Calculated properties

crystal  space group  case  theory  remark  result  measured
HfSrF$_{6}$  R-3m, No. 166  -  SevenNet-0 (machine-learned potential)  without LO-TO splitting  top zone-centre optical mode 609 cm⁻¹  -
H$_{2}$InCl$_{5}$  P1, No. 1  with the lattice vectors of H$_{2}$GaCl$_{5}$  HSE06+D3(BJ)  -  calculated direct band gap 4.941 eV  -
YSn3Sb4  Pm-3m  -  PET-OMAD-S (machine-learned potential)  -  bulk modulus B 53 GPa  -
InZnY$_{2}$  P4/mmm, No. 123  -  r²SCAN  -  calculated band gap 0.00 eV  -
KTlPdClBr3  Pm  -  LDA  -  average volume per atom 29.4 Å^3/atom  -
La2Ag3NiAl2  P3m1  -  GGA-PBEsol  without LO-TO splitting  top zone-centre optical mode 275 cm⁻¹  -
SnHfZn₂Mg₂O₈  C2/m  -  HSE12  -  average volume per atom 11.5 Å^3/atom  -
InRuSc$_{2}$  P4/mmm, No. 123  at 1 GPa  r2SCAN-L  -  average volume per atom 19.3 Å^3/atom  InRuSc2 (P4/mmm) at ambient pressure: volume 19.23 Å³/atom (293 K, diffraction)